Computed values

crystal, symmetry, method, remark, result, measured
Ti₂Ta₂NbVC₆, "Amm2, #38", SevenNet-0 (machine-learned potential), -, shear modulus (Hill average) 128.4 GPa; Young's modulus (Hill average) 337.1 GPa; highest zone-centre vibration of the computed cell 623.6 cm⁻¹; energy of mixing from TiTaNbC3 and TiTaVC3 in the I4mm structure 12.70 meV/atom; Poisson's ratio (Hill average) 0.313; longitudinal speed of sound in a polycrystal 7.327 km/s, -
diamond cubic silicon, -, LDA, -, shear modulus (Hill average) 65.77 GPa; Young's modulus (Hill average) 160.9 GPa; elastic constant C11 163.9 GPa; elastic constant C12 63.17 GPa; elastic constant C44 78.66 GPa; Poisson's ratio (Hill average) 0.223, "shear modulus 64 GPa (300 K), Young's modulus 163 GPa, C11 165.8 GPa (single crystal, 300 K), C12 63.94 GPa (300 K), C44 79.6 GPa (single crystal, 298 K, adiabatic), Poisson's ratio 0.279"
Sc₂Nb₂AlGa₃Sb₄, "Cm, #8", MACE-MPA-0 (machine-learned potential), -, shear modulus (Hill average) 33.92 GPa; Young's modulus (Hill average) 90.04 GPa; highest zone-centre vibration of the computed cell 297.4 cm⁻¹; energy of mixing from ScNbGa2Sb2 and ScNbAl2Sb2 in the Amm2 structure 11.41 meV/atom, -
MgCd3O4, Pm-3m, PBE+D3(BJ), doubtful, shear modulus (Hill average) 64.08 GPa; Young's modulus (Hill average) 166.9 GPa; Poisson's ratio (Hill average) 0.302; longitudinal speed of sound in a polycrystal 5.680 km/s; transverse speed of sound in a polycrystal 3.026 km/s; elastic Debye temperature 432.3 K, -
Al8PAs7, Cm, MACE-MPA-0 (machine-learned potential), -, shear modulus (Hill average) 36.20 GPa; Young's modulus (Hill average) 95.29 GPa; highest zone-centre vibration of the computed cell 396.6 cm⁻¹; Poisson's ratio (Hill average) 0.316; Vickers hardness (empirical estimate) 5.466 GPa; longitudinal speed of sound in a polycrystal 6.224 km/s, -
PbSi₃GeC₅, "R3m, #160", PET-OMat-S (machine-learned potential), -, shear modulus (Hill average) 126.5 GPa; Young's modulus (Hill average) 301.4 GPa; elastic constant C11 349.9 GPa; elastic constant C12 70.24 GPa; elastic constant C13 54.56 GPa; elastic constant C33 406.7 GPa, -
GeCSi₁₄, "Pm, #6", GFN1-xTB (tight binding), -, shear modulus (Hill average) 27.74 GPa; Young's modulus (Hill average) 75.32 GPa; highest zone-centre vibration of the computed cell 535.3 cm⁻¹; energy of mixing from CSi7 and GeSi7 in the Pm structure 3.692 meV/atom; Poisson's ratio (Hill average) 0.358; Vickers hardness (empirical estimate) 4.188 GPa, -
Y₂Al₃GaN₆, "P1, #1", PET-OMat-S (machine-learned potential), -, shear modulus (Hill average) 74.86 GPa; Young's modulus (Hill average) 194.1 GPa; highest zone-centre vibration of the computed cell 713.7 cm⁻¹; energy of mixing from YAl2N3 and YGa2N3 in the Cmc21 structure 0.563 meV/atom; Poisson's ratio (Hill average) 0.296; longitudinal speed of sound in a polycrystal 7.624 km/s, -
TaNb₂Sb, "Ama2, #40", MACE-MPA-0 (machine-learned potential), -, shear modulus (Hill average) 88.86 GPa; Young's modulus (Hill average) 234.2 GPa; highest zone-centre vibration of the computed cell 207.8 cm⁻¹; energy of mixing from Nb3Sb and Ta3Sb in the Pm-3n structure 0.513 meV/atom; Poisson's ratio (Hill average) 0.318; longitudinal speed of sound in a polycrystal 5.538 km/s, -
Ga₄Sc₃AlP₈, "Fmm2, #42", PET-MAD-S 1.6 (machine-learned potential), -, shear modulus (Hill average) 23.09 GPa; Young's modulus (Hill average) 62.87 GPa; highest zone-centre vibration of the computed cell 420.5 cm⁻¹; energy of mixing from GaAlP2 and GaScP2 in the P-4m2 structure 15.14 meV/atom; Poisson's ratio (Hill average) 0.361; longitudinal speed of sound in a polycrystal 5.777 km/s, -
YScInN₃, "P3m1, #156", MACE-MPA-0+D3(BJ) (machine-learned potential), -, shear modulus (Hill average) 106.0 GPa; Young's modulus (Hill average) 264.4 GPa; elastic constant C11 351.0 GPa; elastic constant C12 116.2 GPa; elastic constant C13 90.30 GPa; elastic constant C33 283.3 GPa, -
GeHf2O6, C2, MACE-MPA-0 (machine-learned potential), -, shear modulus (Hill average) 27.35 GPa; Young's modulus (Hill average) 70.96 GPa; highest zone-centre vibration of the computed cell 854.7 cm⁻¹; Poisson's ratio (Hill average) 0.297; longitudinal speed of sound in a polycrystal 4.124 km/s; transverse speed of sound in a polycrystal 2.216 km/s, -
SnSiGe₄N₈, "Pm, #6", PBEsol, -, shear modulus (Hill average) 68.60 GPa; Young's modulus (Hill average) 176.8 GPa; highest zone-centre vibration of the computed cell 925.0 cm⁻¹; energy of mixing from SnGe2N4 and SiGe2N4 in the P21/m structure 44.31 meV/atom; Poisson's ratio (Hill average) 0.289; Vickers hardness (empirical estimate) 10.36 GPa, -
zinc-blende GaP, F-43m, PBEsol+D3, -, shear modulus (Hill average) 49.84 GPa; Young's modulus (Hill average) 124.4 GPa; elastic constant C11 128.7 GPa; elastic constant C12 59.22 GPa; elastic constant C44 63.49 GPa; Poisson's ratio (Hill average) 0.248, "shear modulus 56.5 GPa, Young's modulus 140 GPa, C11 141.2 GPa (single crystal, 300 K), C12 63 GPa (zincblende), C44 71.6 GPa (cubic, single crystal, 298 K), Poisson's ratio 0.31 (single crystal)"
SiC₃, "Imm2, #44", GFN1-xTB (tight binding), -, shear modulus (Hill average) 207.6 GPa; Young's modulus (Hill average) 506.3 GPa; energy of mixing from Si and C in the P63/mmc structure 503.9 meV/atom; Poisson's ratio (Hill average) 0.219; Vickers hardness (empirical estimate) 31.35 GPa; longitudinal speed of sound in a polycrystal 13.46 km/s, -
InGaAlAs₃, "P3m1, #156", PBE, doubtful, shear modulus (Hill average) 30.51 GPa; Young's modulus (Hill average) 77.35 GPa; elastic constant C11 100.0 GPa; elastic constant C12 40.41 GPa; elastic constant C13 26.54 GPa; elastic constant C33 112.0 GPa, -
RuPdSi4, R-3m, PET-OMat-S (machine-learned potential), -, shear modulus (Hill average) 17.39 GPa; Young's modulus (Hill average) 50.19 GPa; elastic constant C11 168.1 GPa; elastic constant C12 136.5 GPa; elastic constant C13 132.4 GPa; elastic constant C33 179.5 GPa, -
Sn₆MgZnO₈, "P1, #1", MACE-MPA-0 (machine-learned potential), -, shear modulus (Hill average) 13.08 GPa; Young's modulus (Hill average) 33.71 GPa; highest zone-centre vibration of the computed cell 510.6 cm⁻¹; energy of mixing from Sn3ZnO4 and Sn3MgO4 in the P-1 structure -0.231 meV/atom; Poisson's ratio (Hill average) 0.288; longitudinal speed of sound in a polycrystal 2.952 km/s, -
Hf2InN3, Immm, PET-OMat-S (machine-learned potential), -, shear modulus (Hill average) 91.80 GPa; Young's modulus (Hill average) 234.6 GPa; highest zone-centre vibration of the computed cell 474.4 cm⁻¹; energy of mixing from HfN and InN in the Fm-3m structure 187.1 meV/atom; Poisson's ratio (Hill average) 0.278; longitudinal speed of sound in a polycrystal 5.063 km/s, -
SiGe₃N₄O₂, "P1, #1", SevenNet-l3i5 (machine-learned potential), -, shear modulus (Hill average) 62.29 GPa; Young's modulus (Hill average) 152.5 GPa; highest zone-centre vibration of the computed cell 952.1 cm⁻¹; energy of mixing from Si2N2O and Ge2N2O in the Cmc21 structure 7.551 meV/atom; Poisson's ratio (Hill average) 0.224; longitudinal speed of sound in a polycrystal 6.560 km/s, -
Ir₂PtNiSi₄, "Pm, #6", MACE-MPA-0 (machine-learned potential), -, shear modulus (Hill average) 85.68 GPa; Young's modulus (Hill average) 223.6 GPa; Poisson's ratio (Hill average) 0.305, -
TaCo₂Ag, "P4/mmm, #123", MACE-MPA-0 (machine-learned potential), -, shear modulus (Hill average) 81.49 GPa; Young's modulus (Hill average) 216.3 GPa; elastic constant C11 302.6 GPa; elastic constant C12 115.7 GPa; elastic constant C13 194.9 GPa; elastic constant C33 279.7 GPa, -
L12 Pd₃Pt, -, SevenNet-0 (machine-learned potential), -, shear modulus (Hill average) 46.37 GPa; Young's modulus (Hill average) 127.6 GPa; energy of mixing from Pd and Pt in the Fm-3m structure -15.61 meV/atom; Poisson's ratio (Hill average) 0.376; longitudinal speed of sound in a polycrystal 4.114 km/s; transverse speed of sound in a polycrystal 1.834 km/s, -
Si₃As₄, "P-43m, #215", PBE+D3(BJ), -, shear modulus (Hill average) 42.73 GPa; Young's modulus (Hill average) 105.0 GPa; elastic constant C11 106.1 GPa; elastic constant C12 43.65 GPa; elastic constant C44 52.73 GPa; Poisson's ratio (Hill average) 0.229, -